DFT results

AlPS4 (aluminium thiophosphate) (space group No. 12), neutral P interstitial (P_i), cell size N_atoms = 48 by PBEsol+D3(BJ) (remark: doubtful) → theoretical maximum gap around the Fermi energy 0.775 eV
zincblende lithium bromide, neutral Li vacancy (VLi), cell size N_atoms = 54 by r2SCAN meta-GGA → theoretical maximum gap around the Fermi energy 5.473 eV, theoretical ε(lowest unoccupied) − ε(highest occupied) 0.000 eV; vs experiment: undoped LiBr (NaCl structure, Fm-3m): band gap = 7.6 eV
ordered MgS0.5Te0.5 (space group No. 122), neutral S interstitial (S_i), cell size N_atoms = 32 by HSE06 hybrid DFT → theoretical maximum gap around the Fermi energy 2.833 eV, theoretical ε(lowest unoccupied) − ε(highest occupied) 2.833 eV
Sb2S2Se (space group C2/m), neutral Se vacancy, 30-atom cell by HSE06+D3(BJ) → theoretical maximum gap around the Fermi energy 0.853 eV, theoretical ε(lowest unoccupied) − ε(highest occupied) 0.853 eV; vs experiment: Sb2S2Se (alloy, Pnma): band gap = 1.42 eV (film, optical transmission)